First-principles data

rhombohedral K2FeRuS6 (R3m) by WC (remark: doubtful: it includes the strain energy of another functional's geometry) → energy of mixing from KRuS3 and KFeS3 in the R-3m structure 2.633 meV/atom
trigonal Pb2CdSeTe2 (P-3m1), As_Te defect, 1/8 substitution by SevenNet-0 (machine-learned potential) → substitution energy 0.95 eV
(001) cubic HfGe surface (Fm-3m), t_film = 10.7 Å by WC (remark: doubtful: it includes the strain energy of another functional's geometry) → surface energy 1.06 J/m2
(110) cubic Ra2LuMoO6 surface (Fm-3m), t_film = 11.8 Å by MGGAC → density of states within about 0.2 eV of the Fermi level 0.549 states/eV per atom
(11-20) rhombohedral BaTiH4 surface (R-3m), t_film = 5.2 Å by HSE12s (remark: doubtful) → electron affinity 1.39 eV
(110) tetragonal Al2CO surface (I-42d), t_film = 7.8 Å by DFT-HSE06 → surface energy 2.02 J/m2
Mg2SnGe2O8 (C2/m) by MS2 → electron effective mass 0.31 m_e
LuAu3, (100) film, about 7 Å thick, with Pd for the outermost Au by DFT-r2SCAN → work function 4.08 eV
MgMn2O8, atomically thin sheet by DFT-PBEsol → ionization potential 8.39 eV
γ-MoC, Pd_Mo defect, 1/18 substitution by DFT-HSE06 → density of states within about 0.4 eV of the Fermi level 0.203 states/eV per atom
tetragonal Cr12FeRu2 (I4/m) by DFT-r2SCAN (remark: doubtful) → theoretical band gap 0.00 eV
orthorhombic Mg5Rh6Bi (Cmmm) by PET-OMAD-S (machine-learned potential) → bulk modulus 128 GPa
triclinic Y4Ni2SnGe4 (P-1) by DFT-r2SCAN → lattice constant a 4.244 Å, lattice constant b 7.060 Å, lattice constant c 8.017 Å
Mg2Zn2CdO5 (Imm2) by DFT-PBEsol → energy of mixing from Mg2Zn3O5 and Mg2Cd3O5 in the Imm2 structure 4.702 meV/atom
(110) tetragonal NbRuRhAl surface (P4mm), t_film = 8.5 Å by DFT-r2SCAN → density of states within about 0.2 eV of the Fermi level 0.529 states/eV per atom
monoclinic CsTiTeSe (Cc) by SCAN+rVV10 → formation energy -1.23 eV/atom
tetragonal Rb2ZrBr6 (I4/m), V_Br^{×} defect (5-fold site), 36-atom cell, μi = μi(pure element) by DFT (LDA) (remark: doubtful: it includes the strain energy of another functional's geometry) → formation energy 3.61 eV
Sc2TeSe (P-6m2) by DFT-HSE06 → density of states within about 0.4 eV of the Fermi level 0.508 states/eV per atom
Ca5Sb3 (P63/mcm), Pb substituting for Sb, 1 in 12 by DFT-r2SCAN → substitution energy 1.12 eV
rhombohedral TiNiAl5 (R3m), Cd_Al defect (site 5 of 5), 1/20 substitution by mBEEF (remark: doubtful: it includes the strain energy of another functional's geometry) → substitution energy 0.75 eV
SrGeN2 (P21/c), (001) surface, 13.1 Å film by optB88-vdW → ionization potential 3.45 eV
tetragonal MoFe4 (I4/m) by DFT-r2SCAN (remark: doubtful) → formation energy 0.08 eV/atom
L12 Fe3Pt (Pm-3m) by MEAM (force field) → volume 12.6 Å³/atom [experiment: volume = 14.49 Å³/atom (diffraction)]
Cu2CdSiSe4 (Pmn21), C substituting for Se (site 2 of 3), 1 in 16 by DFT-r2SCAN → substitution energy 3.53 eV